DFT results

| Formula | Space group | System | Theory | Remark | Calculated E_gap [eV] | lab value |
|---|---|---|---|---|---|---|
| CO2 | Pa-3 | - | HSE06 | - | 8.70 | - |
| Ca₂CoCuO₄ | Immm, orthorhombic | Immm-ordered, unlike-pair fraction 100% | BEEF-vdW | - | 0.00 | - |
| La₄Bi₃Te | P2/c, monoclinic | +1% equibiaxial strain in (100) | HSE06 | - | 0.00 | - |
| BaMn₂As₂O | P4/mmm, tetragonal | 120° spin-spiral state | AM05 | - | 0.00 | - |
| YSiGe | P6̄m2, hexagonal | P6̄m2-ordered, unlike-pair fraction 100% | r²SCAN | - | 0.00 | - |
| Ba₄PBiSe | I4mm, tetragonal | - | LDA | - | 0.16 | - |
| NaCaAs | F-43m | on the lattice of NaCaP | r²SCAN | - | 2.13 | - |
| CS₁₄ | R3̄m, rhombohedral | - | r²SCAN+rVV10+SOC | - | 2.54 | - |
| SnS₂O₈ | C2/m, monoclinic | - | DD-PBE0 | - | 6.71 | - |
| Sn₃Ge₃STe₅ | Cm, monoclinic | - | M05-2X | doubtful | 2.10 | - |
| MoWIr4Ga2 | P4/mmm | - | TM | - | 0.00 | - |
| ordered PbSe₀.₅Te₀.₅ | Cm, monoclinic | - | LAK | - | 0.98 | PbSe0.5Te0.5 (alloy, Fm-3m): band gap = 0.3 eV (300 K, optical gap) |